Compound & Space group & Case & lab value & Theory & Remark & Result \\
\hline
(100) Sr$_{2}$GaSbP surface & #11 & 20.9 Å thick film & - & DFT-r2SCAN & - & calculated electronic band gap 0.00 eV \\
KSmS$_{2}$ & #166 & - & volume 26.78 Å³/atom (293 K, diffraction) & DFT-r2SCAN & - & volume 27.3 A^3/atom \\
UB$_{2}$O$_{6}$ & - & neutral V$_{O}$ (next to 1 U) in a sheet, 27-atom host supercell, chemical potentials taken from the elemental phases & - & DFT-PBEsol & - & energy of formation 4.54 eV \\
Li$_{3}$TaNb$_{2}$Co$_{3}$Al$_{3}$ & #44 & - & - & DFT-PBEsol & - & enthalpy of formation -0.35 eV/atom \\
Ti2RhN & R-3m & (11-20) surface, 4.4 Å film & - & DFT-r2SCAN & - & γ$_{surf}$ 2.46 J/m2 \\
In3Sn & Pm-3m & - & - & r2SCAN+SOC & - & volume 26.6 A^3/atom \\
(10-10) CaPd$_{2}$NiGa$_{4}$ surface & #166 & 6.0 Å thick film & - & HISS & - & near-Fermi-level density of states (DOS, window half-width ≈ 0.2 eV) 0.337 states/eV per atom \\
(11-20) KMnVF$_{6}$ surface & #149 & 10.9 Å thick film & - & DFT-PBEsol & - & γ$_{surf}$ 0.48 J/m2 \\
CrTaC2 & P4/mmm & (110) surface, 8.6 Å film & - & DFT (LDA) & doubtful & work function Φ 4.42 eV \\
Hf$_{2}$TiS$_{6}$ & - & neutral S$_{Hf}$ in a sheet, 36-atom host supercell, chemical potentials taken from the elemental phases & - & DFT (LDA) & doubtful: it includes the strain energy of another functional's geometry & energy of formation 5.83 eV \\
KBaSb & P63/mmc & (11-20) surface, 11.9 Å film & - & PET-OMat-S (machine-learned potential) & - & γ$_{surf}$ 0.34 J/m2 \\
Zr$_{3}$PbO$_{8}$ & #121 & neutral V$_{Zr}$ (4-fold site), 24-atom host supercell & - & DFT-PBEsol & doubtful & calculated widest gap in the density of states around E$_{F}$ 1.087 eV \\
AgCd$_{2}$AlO$_{4}$ & #121 & Zn$_{Cd}$, on 1 of 8 sublattice sites & - & r2SCAN+D3(BJ)+SOC & - & ΔE$_{sub}$ -0.83 eV \\
W$_{2}$IrRh & #139 & - & - & DFT-r2SCAN & - & enthalpy of formation -0.23 eV/atom \\
ordered PtS$_{1.5}$Se$_{0.5}$ & #10 & ultrathin sheet, thickness of 2 layers & - & rVV10 & - & cleavage energy 0.50 J/m2 \\
Hf$_{2}$CS & #160 & - & - & DFT-r2SCAN & - & unit cell dimension a 3.360 Å; cell length c 18.22 Å \\